| Compound | Space group | System | Functional | Remark | Highest spin magnetic moment among all atomic sites [Bohr magnetons] | experimental value |
|---|---|---|---|---|---|---|
| CaMnAsBi | I-4m2 | under +3% of biaxial strain in the (001) plane (on the ordered crystal's own axes) | LDA | - | 3.546 | - |
| V4GaS8 | F-43m | (001) surface, 4.9 Å film | PBE | - | 0.699 | - |
| monoclinic VPt<sub>2</sub>Se<sub>6</sub> | C2/m, no. 12 | nanosheet, 2 layers | PBE | - | 1.540 | - |
| SrTi2B2O7 | R32 | - | revTPSS | - | 0.893 | - |
| trigonal Mg<sub>2</sub>VBr<sub>6</sub> | P-31m, no. 162 | - | PBEsol | - | 2.585 | - |
| alpha-LiH2N | I-4 | C substituting for N, 12.5% C | PBEsol | doubtful | 0.162 | - |
| orthorhombic HfTi<sub>2</sub>VO<sub>8</sub> | Cmm2, no. 35 | - | HSE06 | - | 0.987 | - |
| O3-potassium chromium disulfide | - | - | LDA+U | - | 3.190 | ordered moment = 3.04 μB (for Cr, powder neutron diffraction) |
| rhodochrosite (manganous carbonate) | - | - | SCAN | - | 4.575 | ordered moment = 5 μB (calcite, for Mn) |
| monoclinic Cs<sub>2</sub>CrFeCl<sub>6</sub> | C2/m, no. 12 | - | r2SCAN | - | 3.417 | - |
| CuFeOSe | P3m1 | (11-20) surface, 5.2 Å film | revPBE | not the ground state | 3.484 | - |
| NiAs-type chromium(II) telluride | - | - | HSE03 | - | 3.961 | ordered moment = 2.45 μB (NiAs type, for Cr) |
| orthorhombic InCr<sub>3</sub>O<sub>4</sub>Cl<sub>4</sub> | Pmm2, no. 25 | nanosheet, 2 layers | rVV10 | - | 2.421 | - |
| CuIn2O4 | I41/amd | neutral Li interstitial, 28-atom cell | PBEsol | - | 0.531 | - |
| HfSe2 | - | neutral Se vacancy in a sheet, 36-atom cell | LDA | - | 0.006 | - |
| MnPtSe3S | - | sheet | PBE+U | - | 3.566 | - |
| trigonal CrPCl | P3m1, no. 156 | - | HSE06 | - | 2.906 | - |
| Bi2FeAlO6 | R3 | - | PBE+U | - | 3.885 | - |
| O3-type NaCrS2 | R-3m | (11-20) surface, 8.8 Å film | r2SCAN | - | 2.843 | - |
| GdAl2GaO6 | Cm | - | LAK | - | 6.698 | - |
| tolbachite (copper dichloride) | - | nanosheet, 2 layers | r2SCAN+D3(BJ) | - | 0.578 | - |
| K2MnS2 | Ibam | - | r2SCAN | - | 4.311 | ordered moment = 2.279 μB (orthorhombic K2MnS2 type, single crystal, for Mn, 4 K, single-crystal neutron diffraction) |
| CdMnCl<sub>4</sub> | - | nanosheet | rSCAN | - | 4.420 | - |
| HfSnMoS<sub>6</sub> | - | point defect Sb<sub>Sn</sub> in a sheet, 1 in 4 | PBE | doubtful | 0.746 | - |